DFT (r2SCAN) gives the (0 1 0) surface plane of monoclinic Sc4SiTe3 (P2/c) a surface energy per unit area of 0.63 J m-2.

DFT (r2SCAN) predicts that tetragonal Ag2InBSe4 (I-4) has an electron density-of-states effective mass of 0.12 m_e, a m*_DOS,h of 2.06 m_e, a minimum energy separation to the next conduction band for states near the CBM of 1.58 eV, a lightest principal electron mass of 0.12 m_e, a largest principal value of the conduction-band effective mass tensor of 0.13 m_e and an energy separation between the CBM and the opposite-spin conduction band edge of 0.00 eV.

hybrid DFT (HSE06) predicts that orthorhombic CdGaSbTe (Pmn2_1) has a calculated minimum direct band gap of 0.95 eV.

DFT (r2SCAN) predicts that trigonal NaIr2O6 (P-31m) has a net magnetic moment μ of 0.00 μB per atom.

DFT (r2SCAN) gives tetragonal Tb4PdZn3 (P4/mmm) a mean atomic volume of 22.2 Å3/atom.

DFT (r2SCAN) predicts that triclinic Ba24TiMo7O48 (P1) has a ΔEf of -2.81 eV per atom.

r2SCAN+rVV10 predicts that the (0 0 1) surface plane of tetragonal SrLaBi (I4/mmm) has a surface energy per unit area of 0.50 J m-2.

the Hubbard-I limit (on PBEsol, with multiplets scaled to measurement) predicts that PrScO3 (Pnma) has a f-ion oxidation state (Hubbard-I) of 3 and a VB → f electron transfer energy in the Hubbard-I limit of 5.6 eV.

RPBE gives the (1 1 1) surface plane of cubic Zr4Ni2N (Fd-3m) a RPBE adsorption energy of O of -2.778 eV.

DFT (r2SCAN) predicts that the (0 0 1) surface plane of tetragonal ScCo2Si2 (I4/mmm) (another termination, nonmagnetic calculation) has an electron work function of 3.26 eV.

DFT (r2SCAN) gives the (1 1 4) surface plane of tetragonal Ac3VN5 (I4/mcm) an electron work function of 2.78 eV.

DFT (r2SCAN) gives orthorhombic W2OsB2 (Pnnm) a crystal density of 17.26 g/cm^3, an E_compound − E_competing phases of 35 meV per atom, a cohesive energy of 7.54 eV per atom and a DOS at the Fermi level of 0.48 per eV per atom.

DFT (r2SCAN) predicts that monoclinic CaGaH5 (P2_1) has a crystal density of 2.06 g/cm^3, an E_compound − E_competing phases of 52 meV per atom and a cohesive energy of 2.62 eV per atom.

DFT (r2SCAN) predicts that zircon-type erbium orthovanadate (remark: 4f moments left out) has a net magnetic moment μ of 0.00 μB per atom.

DFT (r2SCAN) gives the (0001) surface plane of hexagonal LaMgCu2 (P6_3/mmc) a meta-GGA (r2SCAN) adsorption energy for *S of -3.803 eV.

DFT (r2SCAN) predicts that the (10-1) surface of Sc3TeS (P21/m) has an electron work function of 3.28 eV.